First-principles data

* NpGa<sub>2</sub>Ge (space group P4/mmm): DFT-r2SCAN ρ 9.62 g/cm^3, E<sub>hull</sub> (compound itself excluded from the hull) 24 meV/atom, cohesive energy of the solid 3.91 eV/atom, Fermi-level density of states 0.51 per eV per atom
* NdZnAsO (space group R-3m): DFT-PBEsol ΔE<sub>f</sub> -1.79 eV/atom
* (0001)-oriented SmPtP surface (space group P-6m2): DFT-r2SCAN work function φ 2.14 eV
* ZnBeS<sub>2</sub> (space group I-42d): r²SCAN+rVV10 volume per atom 16.6 Å3/atom
* (010)-oriented OsPtSi surface (space group Pnma): DFT-r2SCAN surface formation energy 2.23 J/m^2
* BP with 15% BAs, doped with 10^17.3 cm⁻³ Be, grown at 900 °C with anion share 0.1 and 10^−1 bar of hydrogen, annealed at 700 °C: VASP (PBEsol with hybrid band edges) (remark: in holes, at the solubility limit) log10 of the maximum achievable doping in cm⁻³ 18.33
* Sr<sub>2</sub>BiGaO<sub>6</sub> (space group R-3): DFT-HSE06 calculated smallest valence-to-conduction band separation at the same k-point 1.95 eV
* (20-1)-oriented Sr<sub>2</sub>Ir<sub>2</sub>Al surface (space group C2/c): DFT-PBE work function φ 3.01 eV
* Na<sub>2</sub>MgF<sub>4</sub> (space group I4/mmm): DFT-r2SCAN volume per atom 12.4 Å3/atom
* Cs<sub>2</sub>Pt<sub>2</sub>Pb (space group Immm): DFT-PBE ρ 8.32 g/cm^3, cohesive energy of the solid 3.18 eV/atom, Fermi-level density of states 0.57 per eV per atom
* ZrN (B<sub>1</sub>) for N richness = 0.4: VASP (PBEsol) A<sub>100</sub>/A<sub>total</sub> 100 %, avg. workfunction 2.43 eV, spread in work function 0 meV, mean surface stress τ 4.35 N/m
* Cu<sub>2</sub>CdI<sub>4</sub> (space group I222): optB86b-vdW volume per atom 32.9 Å3/atom
* CoRh<sub>3</sub>Ir<sub>2</sub>P<sub>3</sub> (space group Pmmm): DFT-r2SCAN volume per atom 13.6 Å3/atom
* AgCuBeI4 (space group I-4), (001) surface: learned potential, on a structure that it relaxed and DFT didn't CO adsorption energy from a machine learning potential (structure relaxed with that potential, not DFT) -0.60 eV
* CsFeO<sub>2</sub> (space group Fd-3m): r²SCAN+U largest atomic magnetic moment 3.64 μB, μ_0M_s 0.00 T, E(lowest non-FM order) − E(FM) -399 meV per magnetic atom; vs experimental value: CsFeO2 (Pbca): ordered moment = 3.9 μB (for Fe, neutron powder diffraction)
* CsTl<sub>3</sub>Cl<sub>4</sub> (space group Im-3m): r²SCAN+rVV10 ρ 6.35 g/cm^3, E<sub>hull</sub> (compound itself excluded from the hull) 22 meV/atom, cohesive energy of the solid 3.11 eV/atom